Computed values

DFT-PBEsol gives a Pb substitutional on Hf in GaHf₂N (space group R-3m, no. 166) (1 of 14 replaced) a substitution energy of 3.33 eV.
DFT-HSE06 gives ZnCN2 (space group I-42d) a calculated band gap of 4.86 eV. Experimentally, ZnCN2 (I-42d) has a band gap of 4.32 eV (indirect gap).
DFT-PBEsol gives a Co substitutional on Ni in IrNiCuS₄ (space group Imma, no. 74) (1 of 4 replaced) a density of states within about 0.4 eV of the Fermi level of 0.515 states/eV per atom.
rVV10 gives a Hf substitutional on Zr in zirconium disulfide (space group P6₃mc, no. 186) (1 of 8 replaced) a substitution energy of 0.03 eV.
DFT-PBEsol predicts that Ga₄ZnBa₂Si₃ (space group P-4m2, no. 115) has a density of states within about 0.4 eV of the Fermi level of 0.287 states/eV per atom.
r2SCAN+rVV10 predicts that Si substituting for In (site 2 of 2) in ScIn2GaN4 (space group R3m) (1 in 8) (remark: doubtful) has a substitution energy of 0.42 eV.
MACE-MPA-0 (machine-learned potential) predicts that PtNb₂ (space group P4/nmm, no. 129) has an elastic constant C44 of 67.67 GPa, a Poisson's ratio (Hill average) of 0.341, a longitudinal speed of sound in a polycrystal of 4.967 km/s, a transverse speed of sound in a polycrystal of 2.438 km/s and an elastic Debye temperature of 315.5 K.
r2SCAN+rVV10 gives the HgCdS₂ (010) surface (space group Pmc2₁, no. 26) (film thickness 7.2 Å) a calculated smallest direct gap of 1.333 eV.
rVV10 gives a nanosheet of GdSI (space group Pmmn, no. 59) (2 layers thick) a cleavage energy of 0.27 J/m2.
DFT-PBEsol gives AlAgSSe (space group Cc, no. 9) a hole mass (harmonic mean over directions) of 0.445 m_e, a shear modulus (Hill average) of 19.49 GPa, a Young's modulus (Hill average) of 53.20 GPa, a highest zone-centre vibration of the computed cell of 426.5 cm⁻¹, a Poisson's ratio (Hill average) of 0.365 and a longitudinal speed of sound in a polycrystal of 4.471 km/s.
BEEF-vdW gives Ta₃B₂ (space group P4/mbm, no. 127) a density of states within about 0.4 eV of the Fermi level of 0.289 states/eV per atom.
r2SCAN+D3(BJ) gives a nanosheet of niobium ditelluride (space group P6₃/mmc, no. 194) (2 layers thick) a cleavage energy of 0.51 J/m2.
DFT-r2SCAN gives a (100) slab of SnFr₂I₄ (around 9 Å in thickness, indices relative to the ordered structure's axes, outermost I exchanged for Cl) an electron affinity of 3.06 eV.
DFT-r2SCAN gives the CuAu₂Pd₂ (110) surface (space group C2/m, no. 12) (film thickness 10.6 Å) a density of states within about 0.2 eV of the Fermi level of 0.487 states/eV per atom.
DFT-PBEsol predicts that Co₂RhSc₃ (space group P4/mmm, no. 123) has a formation energy of -0.57 eV/atom.
DFT-HSE06 predicts that the L12 PtFe₃ (311) surface (space group Pm-3m, no. 221) (film thickness 6.6 Å) has a density of states within about 0.2 eV of the Fermi level of 0.287 states/eV per atom, a spin polarisation near the Fermi level of -20.47 % and a largest spin moment on one atom of 3.404 μB.